DFT results

With rVV10, we obtain for an isolated sheet of orthorhombic palladium disulfide in Pbca (number of layers: 1) a conduction band minimum below the vacuum level of 4.37 eV.
With MACE-MPA-0 (machine-learned potential), we obtain for the (110) surface of Ti2MoAl in Fm-3m (8.9 Å film) a surface energy γ of 1.96 J/m^2.
With LAK, we obtain for Bi2NbVO8 in I-4m2 a formation energy of -2.21 eV/atom.
With r2SCAN+rVV10, we obtain for P substituting for C (next to 6 Mo) in NbMo3C2N2 in P3m1 (1 in 8) a substitution energy E$_{sub}$ of 0.32 eV.
Calculations on an isolated sheet of arsenic(III) selenide in P2$_{1}$/c (3-layer stack) with DFT-HSE06 yield a conduction band minimum below the vacuum level of 3.82 eV.
With DFT-PBEsol, we obtain for an isolated sheet of Hf$_{2}$ZrS$_{3}$Se$_{3}$ an ionization potential of 5.75 eV.
Calculations on a neutral Se monovacancy (VSe) (site 4 of 4) in MoSSe in P3m1 (supercell of 36 atoms) with HSE06@PBE yield a computed largest gap near E$_{F}$ of 0.723 eV and a computed HOMO-LUMO gap of 0.723 eV. As measured, MoSSe (P3m1) has a band gap of 1.96 eV (film, 1 layer, 13 K, scanning tunnelling spectroscopy).
Calculations on the (001) facet of HfZr$_{2}$N$_{3}$ in I4/mmm (13.6 Å thick film) with DFT-PBEsol yield a surface energy γ of 1.71 J/m^2.
Calculations on O substituting for N (site 2 of 4) in TiMoN2 in P3m1 (6.25% O) with DFT-PBE yield a spin polarisation of the electronic states near the Fermi level of -2.95 %.
Calculations on CuPt-ordered GaInAs2 in R3m with DFT-r2SCAN yield a unit cell dimension a of 4.164 Å, a c of 20.47 Å, a mass density of 5.418 g cm⁻³, a mean NN distance of 2.503 Å and a smallest interatomic separation of 2.447 Å.
With DFT-PBEsol, we obtain for Ga incorporated on the Ge sublattice (GaGe) (site 5 of 9) in SnGe$_{9}$ in Cm (1 in every 27 substituted) a unit cell dimension a of 7.049 Å, a unit cell dimension b of 4.070 Å, a c of 16.87 Å, an average distance from the impurity site to the 4 nearest atoms of 2.452 Å and a ΔV$_{atom}$/V$_{atom}$ of -0.197 %.
With DFT-PBEsol, we obtain for the (001) facet of gamma-TiCu (17.8 Å thick film) a density of electronic states g(E) within roughly 0.2 eV on either side of the Fermi level of 0.969 states/eV per atom.
With DFT-PBE, we obtain for the (100) surface of GeHfO4 in Cmmm (6.6 Å film) a mean NN distance of 1.890 Å, a geometric slab thickness excluding atomic radii of 6.272 Å and a smallest interatomic separation of 1.766 Å.
Calculations on the (010) facet of PtPdSi$_{2}$ in Pmn2$_{1}$ (11.1 Å thick film) with DFT-PBE yield a surface energy γ of 1.58 J/m^2.
With DFT-PBEsol, we obtain for Zn$_{4}$SnSiO$_{8}$ in F$\bar{4}$3m an isotropic shear modulus μ (Hill approximation) of 47.31 GPa, a VRH Young's modulus of 130.2 GPa, a stiffness matrix element C11 of 215.0 GPa, a stiffness matrix element C12 of 155.9 GPa, a stiffness matrix element C44 of 64.89 GPa and a max. Γ phonon freq. (computed cell) of 748.8 cm⁻¹.
With DFT-PBEsol, we obtain for the (010) surface of MnP-type PdSi in Pnma (6.9 Å film) a work function Φ of 4.71 eV.
With DFT-PBE, we obtain for the (010) facet of In$_{2}$SbBi in P2$_{1}$/m (4.8 Å thick film) (remark: doubtful) a density of electronic states g(E) within roughly 0.2 eV on either side of the Fermi level of 0.217 states/eV per atom.
With DFT (LDA), we obtain for the (11$\bar{2}$0) facet of CdHgSSe in R3m (4.3 Å thick film) (remark: doubtful: it includes the strain energy of another functional's geometry) a surface energy γ of 0.38 J/m^2.
Calculations on Al substituting for Si (site 1 of 2) in Sn2Si3Ge5 in I-4m2 (1 in 9) with DFT-PBE (remark: doubtful: it includes the strain energy of another functional's geometry) yield a substitution energy E$_{sub}$ of 0.05 eV.
With DFT-PBEsol, we obtain for Fe incorporated on the Re sublattice (FeRe) in ThReB$_{4}$ in Cmmm (1 in every 4 substituted) a substitution energy E$_{sub}$ of 0.17 eV.
With MACE-MPA-0+D3(BJ) (machine-learned potential), we obtain for GdGa$_{3}$O$_{6}$ in R3 a volume of 10.9 Å^3/atom.
With r2SCAN+D3(BJ)-ATM, we obtain for GaAl4As4Sb in R3m a formation energy of -0.50 eV/atom.
With MACE-MPA-0 (machine-learned potential), we obtain for LiCaN in Pnma a formation energy of -0.69 eV/atom. As measured, it has a formation enthalpy of -217 kJ/mol (powder, high-temperature oxide melt drop solution calorimetry).
Calculations on the (010) facet of YSc$_{2}$In$_{2}$N$_{5}$ in Immm (9.3 Å thick film) with DFT-PBE yield a computed E$_{g}$^dir of 1.422 eV.